crystal, space group, case, theory, remark, result, expt.
ordered Mg0.5Zn0.5S, P-4m2, +0.75% biaxial strain in the (001) plane, vdW-DF3-opt2, -, volume 21 Å³/atom, -
As2 Cr1, Pnnm, spins up-up-down-down, PBEsol, -, mean distance to the nearest neighbour 2.444 Å, -
C20H24N4O10, P-1, -, PET-MAD-S 1.6+D3(BJ) (machine-learned potential), -, volume 9 Å³/atom, "volume = 9.40 Å³/atom (90 K, diffraction)"
Cd1 Mn1 S1 Se1, Pmm2, spins alternating (010) planes, r²SCAN, -, largest spin moment on one atom 4.194 μB, -
C4 Nb6 Ta1 W1, P3m1, "+1% biaxial strain in the (0001) plane, other dimensions held", r2SCAN-L, -, calculated band gap 0.0 eV, -
TaPtSi, Pnma, -0.75% biaxial strain in the (001) plane, r²SCAN, -, volume 15 Å³/atom, -
Fe5 Ni1 Pt4, Pmmm, -, EAM (force field), without LO-TO splitting, highest zone-center phonon 258 cm-1, -
Co1 Pd1 Pt2, P4/mmm, -, WC, -, density of states within about 0.2 eV of the Fermi level 1.079 states/eV per atom; mean Fermi velocity 3.809 10⁵ m/s; spin polarisation near the Fermi level -23.57 %; largest spin moment on one atom 1.941 μB; orbital moment of the most magnetic element 0.058 μB, -
LuHgPb, P63/mmc, -, HSE06, -, lowest optical phonon at the zone centre (negative if imaginary) -37.79 cm⁻¹, -
Ag2CuPO4, P1, +1.6% uniaxial strain along [001], HSE06, -, electron effective mass 0.64 m_e, -
C1 N2 Zn1, R-3m, -, MS0, doubtful: it includes the strain energy of another functional's geometry, formation energy 0.0 eV/atom, -
Ru1 S2, Pnnm, -, PBEsol, -, electron effective mass 0.45 m_e, -
Al2 Ga3 In1 Mn6, Cm, -, r²SCAN, -, magnetic moment 1.4 μB/atom, -
Hg1 S2 Se2 Zn3, R3m, +1% biaxial strain in the (0001) plane, MACE-MPA-0 (machine-learned potential), -, "energy relative to the unstrained cell 1.418 meV/atom; mean in-plane stress, positive in tension 0.956 GPa", -
ordered Ba0.8Ca0.2O, I4/m, -, LDA, doubtful: it includes the strain energy of another functional's geometry, formation energy -2.8 eV/atom, -
Ta1 Ti1 W2, Fm-3m, -, PBEsol, -, density of states within about 0.4 eV of the Fermi level 1.120 states/eV per atom, -
Al1 La2 O6 Sc1, C2/m, -, GW (G0W0 from r2SCAN), -, calculated band gap 5.6 eV, -
FeB-type MnB, -, spins up-down-up-down, r²SCAN, -, magnetic moment 0.0 μB/atom, "MnB (Pnma): saturation moment per atom = 0.9182 μB (powder, magnetometry)"
Al3 Np1, Pm-3m, -, LDA, not the ground state, lowest optical phonon at the zone centre (negative if imaginary) 191.5 cm⁻¹, -
As1 O8 Sc2 V1, I-4, +2% uniaxial strain along [001], PBEsol, -, volume 10 Å³/atom, -
BaSrScRuO6, F-43m, -, TASK, not the ground state, calculated band gap 0.9 eV, -
CaIrO3-type MgSiO3, -, -, PBEsol, -, formation energy -2.7 eV/atom, "MgSiO3 (enstatite, Pbca): formation enthalpy = -1550 kJ/mol (298 K)"
Al1 La1 O6 Sc1 Y1, R3, -1.5% uniaxial strain along [11-20], r2SCAN+rVV10, doubtful, electron effective mass 3.26 m_e, -
Cu1 Ga4 Mn1 Se8, R3m, -, r²SCAN, -, magnetic moment 0.3 μB/atom, -